DFT results

compound, symmetry, system, functional, atomic volume [Å3/atom], experimental value
Hg3Zn2Se2Te3, No. 160, -2.4% [11-20] uniaxial strain, DFT-PBE, 31, -
TiTa, Cmmm, +0.5% biaxial strain in the (010) plane, DFT-r2SCAN, 18, -
GaInAsBi, P3m1, -1% biaxial strain in the (11-20) plane, PET-OMat-S (machine-learned potential), 31, -
T′-phase Nd2CuO4, -, -, MACE-MPA-0 (machine-learned potential), 14, "volume = 13.45 Å³/atom (20 K, diffraction)"
ScHf2Zr, No. 25, -, DFT-PBEsol, 22, -
Eu3Pd4Ge4, No. 217, -, PBE+U, 22, -
Cs2ZnS2O6, R-3m, -, DFT-PBEsol, 16, -
rhombohedral BaTiO3, R3m, -, CHGNet 0.3.0 (machine-learned potential), 14, volume = 12.84 Å³/atom (diffraction)